DFT results

When BaSr2S3 (Immm) is calculated with r2SCAN, the enthalpy of formation is -2.2 eV per atom.
When In2S3 (β, I41/amd) is measured, the smallest direct gap is 2.0 eV (300 K, optical). We ran mTASK on In2S3 (Imm2) and found that its theoretical minimum direct band gap is 2.552 eV.
Measurements on unstrained GeS2 (phase not stated) find a band gap of 3.4 eV. When germanium(IV) sulfide (GeS2) (Fdd2) (+1.6% strain along [010], no Poisson relaxation) is calculated with r2SCAN, the theoretical energy band gap is 2.8 eV.
When ScAgGa (P-6m2) (+1.5% strain along [1-100], no Poisson relaxation) is calculated with PBEsol, the lowest q = 0 optical phonon frequency ν_opt (minus sign if imaginary) is 93.14 cm^-1.
As measured, unstrained BeO (bromellite, P63mc) has a highest zone-centre phonon of 1097 cm⁻¹ (Raman). We ran r2SCAN on wurtzite beryllia (under +5.4% shear between [11-20] and [0001]) (remark: without LO-TO splitting) and found that its highest-frequency Γ mode without LO–TO splitting is 894 cm^-1.
Experiment gives SiP (Cmc21) a formation enthalpy of -61.9 kJ/mol (298 K). We ran HSE06+D3(BJ) on silicon phosphide (SiP) (R3m) and found that its enthalpy of formation is -0.2 eV per atom.
We ran EV93 on SrCd5O6 (C2/m) and found that its theoretical energy band gap is 0.7 eV.
We ran MACE-MPA-0+D3(BJ) (machine-learned potential) on Na3LiSr2O4 (Cm) (+2% biaxial strain in the (100) plane) and found that its cell volume per atom is 15 Å³/atom.
When Zn3S2Te (P3m1) is calculated with PBEsol, the enthalpy of formation is -0.6 eV per atom.
When Ge3S2Se (C2/c) is calculated with rev-vdW-DF2, the cell volume per atom is 21 Å³/atom.
Measurements on unstrained TiCu2Al (Fm-3m) find a volume of 13.66 Å³/atom (diffraction). We ran MS0 on TiCu2Al (Fm-3m) (-0.8% biaxial strain in the (001) plane) and found that its cell volume per atom is 13 Å³/atom.
When MgBeSn2As4 (I-4) is calculated with rVV10, the enthalpy of formation is -0.2 eV per atom.
When LaYPd2O5 (Pm) is calculated with HSE06, the theoretical energy band gap is 2.9 eV.
When wolframite-type scandium niobate (P2/c) (uniaxial strain ∥ [001]: +2%) is calculated with MACE-MPA-0+D3(BJ) (machine-learned potential), the cell volume per atom is 12 Å³/atom.
We ran SevenNet-0 (machine-learned potential) on SrLaAg2Sn2 (P-3m1) (remark: without LO-TO splitting) and found that its highest-frequency Γ mode without LO–TO splitting is 130 cm^-1.
When platinum ditelluride (PtTe2) (P-3m1) is calculated with r2SCAN, the density of electronic states g(E) within roughly 0.4 eV on either side of the Fermi level is 0.365 states/eV per atom, the polycrystalline shear modulus in the Voigt-Reuss-Hill approximation is 26.58 GPa, the VRH Young's modulus is 65.48 GPa, the elastic constant C11 is 151.5 GPa, the elastic constant C12 is 49.69 GPa and the elastic constant C13 is 23.69 GPa.